First-principles data

Q: What does r²SCAN give for HgZn4Te4S [I-4]?
A: The calculated min. direct gap is 1.331 eV.

Q: What does r2SCAN+rVV10 give for CdGe2I6 [C2/m]?
A: The calculated min. direct gap is 2.496 eV.

Task: estimate the DD-RSH-CAM result for CaGa2S4 [Cccm].
Answer: calculated min. direct gap 4.637 eV
In experiments on CaGa2S4 (orthorhombic, Fddd), the band gap is 4.2 eV.

Q: What does HSE give for Zn2GeSiN4 [I-4] (-3% biaxial strain in the (001) plane, other dimensions held)?
A: The calculated min. direct gap is 4.509 eV.

Task: estimate the DD-RSH-CAM result for Al2GaP3 [R3].
Answer: calculated min. direct gap 2.822 eV

Task: estimate the optB86b-vdW result for BaScAgSe3 [Cmcm] (on the lattice of BaYAgSe3).
Answer: calculated min. direct gap 1.233 eV

Task: estimate the HISS result for Pb3ZnSe4 [P4/mmm].
Answer: calculated min. direct gap 0.681 eV and hole effective mass mh* harmonically averaged over directions 0.125 m_0

Task: estimate the rev-vdW-DF2 result for PbF4 [I4/mmm].
Answer: calculated min. direct gap 2.085 eV

Task: estimate the HISS result for LiK2BiBr6 [R-3] (using the LiK2BiCl6 cell parameters).
Answer: calculated min. direct gap 4.768 eV

Task: estimate the MS-B86bl result for wurtzite CdSe [P63mc] (+0.75% uniaxial strain along [11-20]).
Answer: calculated min. direct gap 0.884 eV
Measurements on unstrained CdSe (P63mc) find a band gap of 1.7 eV (300 K).

Q: What does TASK give for YVO4 [I41/amd] (+1.5% uniaxial strain along [001], other dimensions held)?
A: The calculated min. direct gap is 3.736 eV.
When unstrained YVO4 (zircon, I41/amd) is measured, the band gap is 3.8 eV (single crystal, optical absorption and reflectance).

Q: What does rSCAN give for GeS2 [I-42d]?
A: The calculated min. direct gap is 3.108 eV.

Task: estimate the HISS result for Sc2YGaN4 [C2/m].
Answer: calculated min. direct gap 2.728 eV, hole effective mass mh* harmonically averaged over directions 0.488 m_0, shear modulus (VRH average) 125.9 GPa, polycrystalline Young's modulus (Hill) 314.7 GPa, VRH Poisson's ratio 0.250 and polycrystalline P-wave velocity 8.328 km s⁻¹

Q: What does r²SCAN give for AgCuAl2Te4 [I-4]?
A: The calculated min. direct gap is 1.561 eV.

Q: What does HSE give for NaAgSe [Cmme] (on the lattice of NaAgS)?
A: The calculated min. direct gap is 3.167 eV.

Q: What does DD-r2SCANH give for ZnAl2SnAs4 [I-42m]?
A: The calculated min. direct gap is 1.710 eV.

Task: estimate the HISS result for In2Ga2AlAs5 [I-4m2].
Answer: calculated min. direct gap 1.565 eV and hole effective mass mh* harmonically averaged over directions 0.170 m_0

Task: estimate the HSE result for wurtzite CdO (biaxially strained by +3% in the (10-10) plane).
Answer: calculated min. direct gap 1.033 eV, E_strained − E_unstrained 9.080 meV per atom and average of the two in-plane principal stresses (tension taken as positive) 3.064 GPa
In the lab, unstrained CdO (rocksalt, Fm-3m) shows a smallest direct gap of 2.3 eV (optical band gap).

Q: What does DD-RSH-CAM give for FrRb3I4 [Cmmm] (using the FrK3I4 cell parameters)?
A: The calculated min. direct gap is 6.464 eV.

Task: estimate the HISS result for Lu2S3 [Fddd].
Answer: calculated min. direct gap 2.956 eV

Task: estimate the HSE result for rhombohedral BaTiO3 (ε_biax = +3% in the (10-10) plane, all other strains zero).
Answer: calculated min. direct gap 4.633 eV
Experiment gives unstrained BaTiO3 (tetragonal, P4mm) a smallest direct gap of 3.05 eV (single crystal, 298 K, from k^2 extrapolation, optical absorption edge).

Q: What does optB88-vdW give for CaInSiH [P3m1] (using the CaInGeH cell parameters)?
A: The calculated min. direct gap is 1.288 eV.

Task: estimate the HSE result for Pb5SnS5Se [P3m1] (+1.2% biaxial strain in the (0001) plane).
Answer: calculated min. direct gap 0.714 eV

Q: What does GW (G0W0 from r2SCAN) give for Ba4BiAsO8 [Cmmm] (on the lattice of Ba4BiSbO8)?
A: The calculated min. direct gap is 3.126 eV.

Task: estimate the LDA result for Al8PAs3Sb4 [R3m].
Answer: calculated min. direct gap 0.341 eV

Q: What does PBE0 give for MgCN2 [R-3m] (biaxially strained by +2% in the (11-20) plane)?
A: The calculated min. direct gap is 6.609 eV.

Q: What does DSH give for KSbSe2 [C2/c] (using the KSbS2 cell parameters)?
A: The calculated min. direct gap is 1.872 eV.

Task: estimate the SG4 result for Hf2ZrS3Se3 [P3m1] (pressurized to 0.5 GPa).
Answer: calculated min. direct gap 0.882 eV

Task: estimate the optB88-vdW result for Sn2PtS3Se3 [P3m1] (remark: doubtful: the gap is so narrow that the bands may be crossed or inverted).
Answer: calculated min. direct gap 0.974 eV

Task: estimate the SOGGA11-X result for CaAl2Se4 [Cccm].
Answer: calculated min. direct gap 5.663 eV

Q: What does MVS give for GaAl2BP4 [R3m] (+2.4% biaxial strain in the (0001) plane)?
A: The calculated min. direct gap is 1.193 eV.

Task: estimate the WC result for LuAlCO [R-3m] (using the ScAlCO cell parameters).
Answer: calculated min. direct gap 1.092 eV